Calculated properties

crystal  symmetry  system  experiment  method  calculated E$_{g}$ (direct) [eV]
Ba$_{2}$ZrSnO$_{6}$  No. 123  -  BaZr0.5Sn0.5O3 (alloy, Pm-3m): band gap 4.2 eV (UV-vis diffuse reflectance at room temperature)  rSCAN  3.201
TlReS$_{4}$  No. 141  P = 1 GPa  -  GGA-PBEsol  0.953
W4S7Se  Pm  -  -  rVV10  1.351
ScInN2  R-3m  +1% biaxial strain in the (10-10) plane  -  r2SCAN meta-GGA  2.933
ordered InSe$_{0.625}$S$_{0.375}$  No. 156  -  -  HSE06@PBE  1.188
Cs$_{6}$OBr$_{4}$  No. 167  -  -  WC  2.117
Li6NBr3  Fm-3m  at 8 GPa  -  HSE06@PBE  3.723
WAs2O7  P21/c  +2.4% biaxial strain in the (010) plane, other dimensions held  -  HSE06@PBE  4.309
wurtzite AlP  No. 186  under biaxial strain of +1% in the (0001) plane  unstrained AlP (zincblende, F-43m): smallest direct gap 3.63 eV (at zone centre, extrapolated to 0 K)  GW (G0W0@PBE)  3.109
ordered Na$_{0.5}$Li$_{0.5}$TaO$_{2}$  No. 164  under biaxial strain of -0.8% in the (0001) plane  -  HSE06@PBE  2.727
ordered W$_{0.25}$Mo$_{0.75}$Se$_{0.5}$Te$_{1.5}$  No. 156  -  -  rev-vdW-DF2  0.170
La$_{2}$ScAlO$_{6}$  No. 148  -  -  WC  4.385